[HSE03] Ba2GeO2Te2 (space group P21/m), (010) surface, 15.9 Å film: electron affinity = 3.54 eV
[DD-RSH-CAM] Au2Ba4AsP (space group P2/m, no. 10), neutral As vacancy, supercell of 32 atoms (remark: doubtful: the k-mesh, or the interpolation on it, may be too coarse): total spin magnetic moment of the cell = 3 μB, maximum spin magnetic moment on a single atom = 0.098 μB
[GGA-PBEsol] Zr4ZnGa (space group P4/mcc), (101) surface, 4.1 Å film: DOS within ~0.2 eV of EF = 1.323 states/eV per atom
[EV93] Ni2ScSb (space group P63/mmc, no. 194), (10-10) surface plane, 7.2 Å slab: DOS within ~0.2 eV of EF = 0.696 states/eV per atom
[r²SCAN] RhMn3La2P4 (space group P-4m2, no. 115): cell length a = 3.931 Å, c-axis length = 10.71 Å
[r²SCAN] Ru2GeSi (space group P21), (100) surface, 9.5 Å film: surface energy per unit area = 1.94 J/m^2
[BEEF-vdW] Sn8AuCu (space group C222, no. 21) (remark: doubtful: it includes the strain energy of another functional's geometry): enthalpy of mixing ΔH_mix from the Ccce end members AuSn4 and CuSn4 = 1.578 meV per atom
[rVV10] TiHfSe2Te2 (space group Cm, no. 8), two-dimensional (2D) nanosheet, thickness of 3 layers: WF = 5.14 eV
[r²SCAN+D3(BJ)] USeO5 (space group P21/m), sheet, 2 layers: directional harmonic mean hole mass ⟨1/mh*⟩⁻¹ = 2.967 m_0
[rVV10] Hf5S7Se3 (space group Cm, no. 8) (remark: without LO-TO splitting): highest Γ-point phonon frequency = 317 cm^-1
[HSE] CdCu2GeSe3S (space group Cm, no. 8): computed band-gap energy = 1.05 eV
[MACE-MPA-0 (machine-learned potential)] MoW2Nb (space group F-43m, no. 216): VRH shear modulus G = 124.1 GPa, aggregate Young's modulus Y (VRH) = 330.6 GPa, c11 = 566.8 GPa, c12 = 207.5 GPa, c44 = 96.56 GPa, Poisson's ratio νH in the Hill approximation = 0.332
[GGA-PBEsol] Cu6NiCo (space group R3m, no. 160), (11-20) surface plane, 6.2 Å slab: DOS within ~0.2 eV of EF = 0.609 states/eV per atom, maximum spin magnetic moment on a single atom = 1.887 μB
[r²SCAN+D3(BJ)-ATM] CuSc4YS8 (space group R3m, no. 160), As incorporated on the S sublattice (next to 1 Cu and 3 Sc), substitution level 1/16: computed max. energy gap near EF = 0.860 eV, computed energy separation between the highest filled and lowest empty states = 0.000 eV
[GGA-PBEsol] AgTi2ZrN (space group P4/mmm, no. 123), Hf incorporated on the Zr sublattice, with 12.5% hafnium: DOS within ~0.4 eV of EF = 0.790 states/eV per atom
[GGA-PBEsol] TiW2HfO8 (space group Immm, no. 71), (001) surface plane, 6.9 Å slab: DOS within ~0.2 eV of EF = 0.381 states/eV per atom
[GGA-PBEsol] WO3 (space group P4/nmm): median photon energy of the optical transitions = 4.311 eV
[GGA-PBEsol] Fe2N (space group P-31m, no. 162): spin polarisation in the vicinity of the Fermi level = -46.15 %, maximum spin magnetic moment on a single atom = 1.367 μB; vs measured: Fe2N (Pbcn): ordered moment 0.06 μB (for Fe, average moment per Fe)
[HSE] HfRh6Sn (space group P4/mmm), Bi substituting for Sn, 1 in 4: substitution energy E_sub = 0.82 eV
[GGA-PBEsol] Zn2NiSc3 (space group Cmmm, no. 65), (010) surface plane, 6.9 Å slab: WF = 3.99 eV
[vdW-DF2] Nb3W4Mo4 (space group C2/m), (110) surface, 8.9 Å film (remark: doubtful: it includes the strain energy of another functional's geometry): surface energy per unit area = 2.48 J/m^2
[PET-OMAD-S (machine-learned potential)] V2Ti3C5 (space group C2/m, no. 12), neutral vanadium antisite on the Ti site (site 2 of 2), relative to the pure elements, supercell of 30 atoms: E_f = 0.80 eV
[LDA] Al3InP2As2 (space group P-4m2, no. 115), neutral Al vacancy (next to 4 P), supercell of 32 atoms (remark: doubtful): total spin magnetic moment of the cell = 0.059 μB, maximum spin magnetic moment on a single atom = 0.014 μB
[GGA-PBEsol] Cu4PdTa (space group F-43m, no. 216), neutral Pd vacancy, relative to the pure elements, supercell of 24 atoms: E_f = 3.41 eV